Calculated properties

MgZr3N (space group Pmmm, No. 47), -3.6% biaxial strain in (100), no Poisson relaxation / DFT (PBEsol) / minimum optical phonon frequency ω_min at the Γ point (imaginary modes negative): 145.5 cm⁻¹
Zr4CdSiC2 (space group P-6m2, No. 187) / SevenNet-0 (machine-learned potential) / minimum optical phonon frequency ω_min at the Γ point (imaginary modes negative): 56.93 cm⁻¹
Rb6OTe2 (space group Fm-3m, No. 225) / DFT (r2SCAN) / average electronic part of the relative permittivity: 3.855 / zero-frequency electronic refractive index (directional average): 1.963 / birefringence n∥ − n⊥ relative to the optic axis: 0.000
NaMgVO4 (space group Cmcm) / hybrid DFT (HSE06) / computed VBM–CBM gap: 5.23 eV
BaPbMo2O6 (space group Fm-3m, No. 225) / PET-OMat-S (machine-learned potential) / Voigt–Reuss–Hill shear modulus: 48.69 GPa / E_VRH: 132.0 GPa / highest phonon frequency at q = 0 for the cell used in the calculation: 649.7 cm⁻¹ / ν (Hill average): 0.356 / longitudinal sound speed in the polycrystalline material: 5.374 km s⁻¹ / speed of sound (shear waves, polycrystal): 2.542 km s⁻¹
CuNbF6 (space group Fm-3m) / hybrid DFT (HSE06) / volume: 17.7 Å³ per atom
PtNO2F6 (space group Cmmm, No. 65) / r2SCAN+D3(BJ) / formation energy per atom: -1.08 eV atom⁻¹
AlB2N3 (space group P-4m2), +1% biaxial strain in the (001) plane / DFT (r2SCAN) / E_strain: 2.648 meV atom⁻¹ / average in-plane stress (tensile positive): 6.284 GPa
Co4NiPtGa6 (space group I4/mmm, No. 139) / hybrid DFT (HSE06) / N(E) within ~0.4 eV of EF: 0.206 states/eV per atom
TiSi4C5 (space group I-4, No. 82) / DFT (PBEsol) (remark: without LO-TO splitting) / top zone-centre optical mode: 808 cm⁻¹
TlPSSe2 (space group Immm, No. 71) / PET-OMAD-S (machine-learned potential) / volume: 25.5 Å³ per atom
AgCuF6 (space group R-3), +1.2% biaxial strain in the (11-20) plane / PBEsol+U (remark: doubtful: a missing or small moment may come from starting with too little spin, or none) / total magnetic moment per atom: 0.00 μB per atom
α-CO, at 1 gigapascals / HSE06+D3 (remark: without LO-TO splitting) / top zone-centre optical mode: 2239 cm⁻¹; vs experimental value: CO (P213) at ambient pressure: highest zone-centre phonon 2139 cm⁻¹ (Raman scattering)
CsKBe2Br6 (space group Cm) / hybrid DFT (HSE06) / computed direct gap Eg,dir: 5.752 eV
Zr3S2Se4 (space group P-3m1), +1% biaxial strain in the (0001) plane / r2SCAN+D3(BJ) / a-axis length: 3.786 angstrom / lattice parameter c: 18.10 angstrom / density: 4.830 g/cc / mean nearest-neighbour distance: 2.655 angstrom / shortest center-to-vertex distance in the S coordination polyhedron: 2.588 angstrom / maximum first-shell S–neighbour separation r_max: 2.588 angstrom
WCu4Al3 (space group P4/mmm, No. 123) / EAM (force field) / volume: 14.3 Å³ per atom
SrZrPd2 (space group P4/mmm, No. 123), -0.5% equibiaxial strain in (001) / rSCAN / N(E) within ~0.2 eV of EF: 0.623 states/eV per atom / avg. Fermi velocity vF: 4.271 10⁵ m/s
AlRhPdZn (space group Imm2, No. 44) / hybrid DFT (HSE06) / computed VBM–CBM gap: 0.00 eV
ZrIr2Ga (space group I4/mmm) / OFR2 / N(E) within ~0.4 eV of EF: 0.261 states/eV per atom
PtCd3 (space group Pmmm) / DFT (r2SCAN) / room-temperature resistivity: 8.1 μΩ-cm
BaP (space group Immm) / DFT (r2SCAN) / minimum optical phonon frequency ω_min at the Γ point (imaginary modes negative): 87.30 cm⁻¹ / mean κ_lat (T = 300 K): 4.457 W/(m·K) / Tr(κL)/3 at room temperature with zero isotopic mass variance: 4.469 W/(m·K)
Ba2CaAl (space group P4/mmm) / PBEsol+SOC (remark: doubtful: it includes the strain energy of another functional's geometry) / formation energy per atom: -0.04 eV atom⁻¹
Ru3As2 (space group P-3m1, No. 164) / DFT (PBEsol) / a-axis length: 3.963 angstrom / lattice parameter c: 5.507 angstrom / density: 10.04 g/cc / mean nearest-neighbour distance: 2.417 angstrom
rock salt CdSe, +2.4% biaxial strain in (110), no Poisson relaxation / hybrid DFT (HSE06) (remark: doubtful) / computed VBM–CBM gap: 0.45 eV; vs experimental value: unstrained CdSe (P63mc): band gap 1.7 eV (bulk)